{"compound": "Cd₃SSeTe", "space_group": "Imm2", "method": "PET-OMAD-S (machine-learned potential)", "volume per atom [Å³ per atom]": 29}
{"compound": "CNNbW", "space_group": "Pmm2", "system": "(010)-plane biaxial strain: -1.5%", "method": "PET-OMat-S (machine-learned potential)", "volume per atom [Å³ per atom]": 11}
{"compound": "matlockite-type FIPb", "lab value": "volume 26.33 Å³/atom (293 K, diffraction)", "method": "SevenNet-0 (machine-learned potential)", "remark": "doubtful: it relaxed to a cell whose proportions differ from the given one's by over 8%", "volume per atom [Å³ per atom]": 31}
{"compound": "hexagonal B₂Hf", "system": "-1.6% [0001] uniaxial strain", "lab value": "unstrained B2Hf (P6/mmm): volume 9.90 Å³/atom (diffraction)", "method": "PBEsol", "volume per atom [Å³ per atom]": 10}
{"compound": "Na8InAg3Pb4", "space_group": "P-6m2", "method": "PBE", "volume per atom [Å³ per atom]": 29}
{"compound": "CoPtSi₂", "space_group": "Pmm2", "method": "PET-OMat-S (machine-learned potential)", "volume per atom [Å³ per atom]": 13}
{"compound": "Sc3BN4", "space_group": "Amm2", "method": "PET-OMAD-S (machine-learned potential)", "volume per atom [Å³ per atom]": 11}
{"compound": "YMnS3", "space_group": "Pm-3m", "method": "PBEsol", "volume per atom [Å³ per atom]": 18}
{"compound": "K2CaC2O6", "space_group": "R-3m", "system": "-1% biaxial strain in the (10-10) plane", "lab value": "unstrained K2CaC2O6 (R-3m): volume 13.83 Å³/atom (diffraction)", "method": "MACE-MPA-0 (machine-learned potential)", "volume per atom [Å³ per atom]": 14}
{"compound": "ordered Hf₀.₅Ti₀.₅O₂", "space_group": "C2/m", "method": "SevenNet-0 (machine-learned potential)", "volume per atom [Å³ per atom]": 13}
{"compound": "A15 GaMo₃", "space_group": "Pm3̄n", "lab value": "volume 15.06 Å³/atom (30 K, diffraction)", "method": "SevenNet-0 (machine-learned potential)", "volume per atom [Å³ per atom]": 15}
{"compound": "LaLi₂", "space_group": "P6/mmm", "method": "PBEsol", "volume per atom [Å³ per atom]": 26}
{"compound": "Mn₂NiSe₄", "space_group": "Fd3̄m", "system": "+0.75% [001] uniaxial strain", "method": "SevenNet-0 (machine-learned potential)", "volume per atom [Å³ per atom]": 18}
{"compound": "AlAsInP", "space_group": "R3m", "method": "GFN1-xTB (tight binding)", "volume per atom [Å³ per atom]": 24}
{"compound": "Pd3Cu3Sb2", "space_group": "Pmm2", "method": "PET-OMat-S (machine-learned potential)", "volume per atom [Å³ per atom]": 16}
{"compound": "BaInP₂Rb", "space_group": "P4̄m2", "method": "PET-OMAD-S (machine-learned potential)", "volume per atom [Å³ per atom]": 39}